Calculated properties

In experiments on NaMgF3 (Pnma), the volume is 11.16 Å³/atom (75 K, diffraction). Within PBEsol, cubic sodium magnesium fluoride is found to have a volume of 11.9 Å³/atom.

SnIn3Au2 (R-3m, no. 166) (R-3m chemical order, 50% hetero-pairs) was studied in PET-OMAD-S (machine-learned potential), where its shear modulus (Hill average) equals 12.40 GPa, its Young's modulus (Hill average) equals 35.06 GPa, its highest zone-centre vibration of the computed cell equals 133.8 cm⁻¹, its energy relative to the R3m order equals -0.877 meV/atom, its Poisson's ratio (Hill average) equals 0.413 and its longitudinal speed of sound in a polycrystal equals 2.893 km/s.

HgZnSeTe (P3m1) (+3% biaxial strain in the (11-20) plane) was studied in r2SCAN, where its energy relative to the unstrained cell equals 12.81 meV/atom and its mean in-plane stress, positive in tension equals 2.497 GPa.

Within MACE-MPA-0 (machine-learned potential), Ta2RuTiPb4O12 (I4/mmm, no. 139) (remark: without LO-TO splitting) is found to have a highest zone-center phonon frequency of 800 cm-1.

Within rSCAN, Ag2PbSnS5 (P3m1) is found to have a density of states within about 0.2 eV of the Fermi level of 0.563 states/eV per atom.

MnSeTe (P21/c, no. 14) (+2.4% [001] uniaxial strain, lateral dimensions fixed) was studied in PBEsol, where its density of states within about 0.4 eV of the Fermi level equals 0.662 states/eV per atom, its spin polarisation near the Fermi level equals 10.04 %, its largest spin moment on one atom equals 3.304 μB and its uniaxial stress, positive in tension equals 3.645 GPa.

Within PBEsol, Cu3Co3V2 (C2/m, no. 12) (-1.5% axial strain in the [001] direction) (remark: doubtful) is found to have a uniaxial stress, positive in tension of -2.219 GPa.

ZnCd4Te5 (Imm2, no. 44) was studied in PBE, where its lattice constant a equals 4.596 Å, its lattice constant b equals 23.03 Å, its lattice constant c equals 6.512 Å, its density equals 5.556 g/cm³ and its mean distance to the nearest neighbour equals 2.782 Å.